Simulation summary

Crystal	Space group	System	observed	Functional	Remark	Result
4H-SiC	P63mc	starting from P63mc structure 1	SiC (24-layer polytype, R3m): volume = 10.37 Å³/atom (diffraction)	revTPSS	-	average volume per atom 10.3 Å3/atom
orthorhombic Au3Na4	Cmmm	-	-	MACE-MPA-0 (machine-learned potential)	without LO-TO splitting	maximum zone-center phonon frequency (no LO-TO splitting) 200 1/cm